Compound, Space group, Theory, Bulk modulus K [GPa], experiment
CuV2ZrN, P4/mmm, GGA-PBEsol, 202, -
Pt6Te3Se, R3, GGA-PBEsol, 124, -
Hg4BeSe5, I-4, GGA-PBEsol, 56, -
La2Zn2GeSn, P-6m2, PET-OMat-S (machine-learned potential), 63, -
BAl6Sb6As, R3m, PET-OMAD-S (machine-learned potential), 55, -
YLaRb2O4, P2/m, SevenNet-0 (machine-learned potential), 70, -
Sb2O2Se, P21/m, MACE-MPA-0+D3(BJ) (machine-learned potential), 19, -
CoNb2Si2, Immm, GGA-PBEsol, 222, -
Ru4Ba2Ge2AsP, Amm2, HSE06 hybrid DFT, 74, -
CaAg2GeCl6, R3, GGA-PBEsol, 41, -
Zn2Zr3Y2, R3m, PET-MAD-S 1.6 (machine-learned potential), 68, -
W3NbCN3, Pmm2, GGA-PBEsol, 391, -
AlTi4O2S, P-6m2, HSE06 hybrid DFT, 181, -
AgCuTi4Zr2N2, I4/mmm, HSE06 hybrid DFT, 175, -
Hf3N4, C2/m, PET-OMAD-S (machine-learned potential), 202, "Hf3N4 (I-43d): bulk modulus = 227 GPa (powder, compression measurements)"
Ag2MgCa3, P4/mmm, GGA-PBEsol, 34, -